| crystal | symmetry | case | observed | theory | remark | result |
|---|---|---|---|---|---|---|
| SnCSi | Imm2 | - | - | HSE | - | volume 17.0 Å³ per atom |
| hexagonal MgMoN<sub>2</sub> | P6<sub>3</sub>/mmc | +2% uniaxial strain parallel to [0001] | unstrained MgMoN2 (P63/mmc): volume = 9.68 Å³/atom (298 K, diffraction) | r2SCAN+SOC | - | volume 9.8 Å³ per atom |
| orthorhombic HfTi<sub>2</sub>GeO<sub>8</sub> | Immm | - | - | GGA-PBEsol | without LO-TO splitting | top optical phonon 813 cm⁻¹ |
| Mg3BeO4 | P63mc | - | - | mBEEF | - | hole mass (harmonic mean over directions) 1.223 m_e; energy of mixing from BeO and MgO in the P63mc structure 61.49 meV/atom |
| tetrataenite (NiFe) | - | - | - | r²SCAN | without LO-TO splitting | top optical phonon 304 cm⁻¹ |
| cubic ScMnFe<sub>4</sub> | F-43m | - | - | HSE | - | density of states within about 0.4 eV of the Fermi level 0.608 states/eV per atom; spin polarisation near the Fermi level -51.10 %; largest spin moment on one atom 4.195 μB |
| tetragonal ScW | P4/nmm | - | - | rSCAN | - | volume 19.6 Å³ per atom |
| tetragonal In<sub>2</sub>PdNi | P4/mmm | under +6.75% shear between [001] and [100] | - | r²SCAN | - | density of states within about 0.2 eV of the Fermi level 0.379 states/eV per atom; mean Fermi velocity 8.294 10⁵ m/s; energy relative to the unstrained cell 14.49 meV/atom; shear stress 4.322 GPa |
| tetragonal ordered PbS<sub>0.5</sub>Se<sub>0.5</sub> | I4<sub>1</sub>/amd | 2 GPa | PbS0.5Se0.5 (alloy, Fm-3m) at ambient pressure: band gap = 0.33 eV (300 K) | HSE03 | - | calculated band gap 0.55 eV |
| tetragonal IrNiSi<sub>4</sub> | P4/mmm | - | - | AM05 | - | volume 14.0 Å³ per atom |
| TiMoIr3Co3 | P-4m2 | - | - | DFT-LDA | - | density of states within about 0.2 eV of the Fermi level 0.705 states/eV per atom |
| Rb2LiRhF6 | Fm-3m | - | - | B1WC | - | calculated smallest direct gap 4.023 eV |
| monoclinic ordered Cd<sub>0.5</sub>Hg<sub>0.5</sub>Sb<sub>2</sub>S<sub>4</sub> | C2/m | - | - | HSE06+D3(BJ) | - | calculated band gap 1.40 eV |
| KHF2 | R-3m | - | KHF2 (I4/mcm): volume = 13.68 Å³/atom (diffraction) | vdW-DF2 | - | volume 17.5 Å³ per atom |
| ZnTe | P6422 | - | ZnTe (F-43m): density = 5.636 g/cm³ (300 K) | r²SCAN | - | density 6.190 g/cm³; mean distance to the nearest neighbour 2.690 Å; lattice constant a 4.297 Å; lattice constant c 9.713 Å; shortest distance from Zn to another atom 2.690 Å |
| rhombohedral ordered AlP<sub>0.5</sub>Sb<sub>0.5</sub> | R3m | - | - | LDA (VWN) | - | calculated smallest direct gap 0.483 eV |